{"compound": "phi-AgIn2", "space_group": "I4/mcm", "system": "+1.5% uniaxial strain along [001]", "experiment": "unstrained AgIn2 (I4/mcm): volume 22.17 Å³/atom (diffraction)", "method": "r²SCAN", "volume [Å³ per atom]": 22.6}
{"compound": "Fe5Sn", "space_group": "P-3m1", "method": "PBEsol", "ΔEf [eV atom⁻¹]": 0.03}
{"compound": "FeTeCl7", "space_group": "#1", "system": "at 4 GPa", "method": "r²SCAN0", "magnetic moment [μB/atom]": 0.56}
{"compound": "CaLi4Sb2", "space_group": "#166", "method": "LDA", "calculated band gap Eg [eV]": 0.65}
{"compound": "NbMoS4", "space_group": "#160", "method": "LDA", "remark": "doubtful: the average over energy may be far from the value at the Fermi level itself, and can even change the other way", "DOS within ~0.2 eV of EF [states/eV per atom]": 0.449}
{"compound": "Ge2N2O", "space_group": "#44", "system": "+1% biaxial strain in the (100) plane", "method": "PBEsol", "longest O bond length in the first coordination shell [Å]": 1.770, "lattice strain Δd/d0 of the (100) planes [%]": -0.138}
{"compound": "WMo2S3Se3", "space_group": "Cm", "method": "HSE06+D3(BJ)", "calculated band gap Eg [eV]": 1.19}
{"compound": "cobaltic chloride", "space_group": "#148", "method": "r²SCAN+rVV10", "volume [Å³ per atom]": 19.8}